Computed values

Crystal & Space group & Case & Theory & Result & lab value \\
\hline
WP (tungsten phosphide) & I4₁md, #109 & - & DFT (LDA) & cell volume per atom 14.2 A^3/atom & WP (Pnma): volume = 14.39 Å³/atom (diffraction) \\
GaBi & Pm-3m & - & DFT-PBE & formation energy from the elements 0.10 eV per atom & - \\
KSrCO3F & P-6m2 & +4.5% uniaxial strain along [0001] & DFT (LDA) & E(ε) − E(0) 10.85 meV atom⁻¹; σ_uniaxial (tensile > 0) 4.808 GPa & - \\
CdGeAs₂ (cadmium germanium arsenide) & Aem2, #39 & (100) plane strained biaxially by +0.8% & DFT-r2SCAN & E(ε) − E(0) 1.069 meV atom⁻¹; average in-plane normal stress (+ tensile, − compressive) 0.884 GPa & - \\